cadmium zinc sulfide (CdZnS2) [P3m1] (biaxial ε_∥ = +1.2%, (10-10) plane) was studied in revPBE, where its volume equals 24.3 Å³/atom.

barium zirconium tin oxide (Ba2ZrSnO6) [P4/mmm] was studied in rigid-ion Morse (force field), where its volume equals 14.4 Å³/atom.

Within SevenNet-0 (machine-learned potential), ilmenite-type MnSnO3 [R-3] (at 3 GPa) is found to have a volume of 12.3 Å³/atom. When MnSnO3 (R-3) at ambient pressure is measured, the volume is 12.02 Å³/atom (diffraction).

Nb2WMo2 [R-3m] (-3% biaxial strain in the (0001) plane) was studied in PET-OMAD-S (machine-learned potential), where its volume equals 15.9 Å³/atom.

GeSnSSe [R3m] was studied in optB88-vdW, where its volume equals 25.6 Å³/atom.

Within DFT-PBE, SnSiO4 [P2] (-0.8% biaxial strain in the (100) plane) is found to have a volume of 14.5 Å³/atom.

manganese nickel gold antimonide (Mn2NiAuSb2) [R3m] (under 8 GPa pressure) was studied in PET-OMat-S (machine-learned potential), where its volume equals 18.2 Å³/atom.

cubic SrTiO3 [Pm-3m] (+2.4% axial strain in the [111] direction) was studied in PET-OMat-S (machine-learned potential), where its volume equals 12.4 Å³/atom. Experiment gives unstrained SrTiO3 (Pm-3m) a volume of 11.91 Å³/atom (diffraction).

V2O5 [P-1] was studied in PET-OMAD-S+D3(BJ) (machine-learned potential), where its volume equals 12.4 Å³/atom. In experiments on V2O5 (Pmmn), the volume is 12.65 Å³/atom (diffraction).

Within r²SCAN+D3(BJ), Al8Te2Se3S3 [Cm] (biaxial ε_∥ = -0.75%, (100) plane) is found to have a volume of 25.0 Å³/atom.

lanthanum lutetium oxide (LaLuO3) [P3m1] (-1% axial strain in the [0001] direction) was studied in DFT-PBEsol, where its volume equals 14.2 Å³/atom.

W2Mo2S7Te [P3m1] (biaxial ε_∥ = +0.75%, (0001) plane) was studied in GFN1-xTB (tight binding), where its volume equals 17.6 Å³/atom.

Within DFT-PBEsol, Pb2ZrTiO6 [Amm2] is found to have a volume of 13.6 Å³/atom.

orthorhombic tridymite (SiO2) [C2221] (-1.5% axial strain in the [010] direction) was studied in non-SCC DFTB (tight binding), where its volume equals 13.9 Å³/atom. In experiments on unstrained SiO2 (C2221), the volume is 15.08 Å³/atom (diffraction).

SiGe5P8 [Pm] was studied in DFT (LDA), where its volume equals 21.6 Å³/atom.

the W-Pt compound W3Pt [Pm-3m] was studied in DFT-PBE, where its volume equals 15.9 Å³/atom.

aluminum tantalum oxide (AlTaO4) [P-4m2] (under 4 GPa pressure) was studied in DFT-PBE, where its volume equals 9.8 Å³/atom. Measurements on AlTaO4 (C2/m) at ambient pressure find a volume of 11.73 Å³/atom (diffraction).

TaP [P-6m2] was studied in PET-OMat-S (machine-learned potential), where its volume equals 15.9 Å³/atom.

InAlAsBi [Pmm2] (-1% biaxial strain in the (100) plane) was studied in RPBE, where its volume equals 31.5 Å³/atom.

Within DFT-PBE, the Rh-Cu compound RhCu [R-3m] is found to have a volume of 13.2 Å³/atom.

Within SevenNet-0 (machine-learned potential), strontium ruthenium niobium oxide (Sr2RuNbO6) [P4/mmm] (biaxial ε_∥ = -1.6%, (110) plane) is found to have a volume of 13.0 Å³/atom.

cubic ZrN was studied in RPBE, where its volume equals 12.2 Å³/atom. When it is measured, the volume is 11.99 Å³/atom (diffraction).

nickel indium antimonide (Ni4In7Sb) [R3m] (biaxial ε_∥ = +2.4%, (0001) plane) was studied in DFT-PBE, where its volume equals 20.8 Å³/atom.

Within PET-MAD-S 1.6 (machine-learned potential), ZrMoCN [P3m1] is found to have a volume of 11.1 Å³/atom.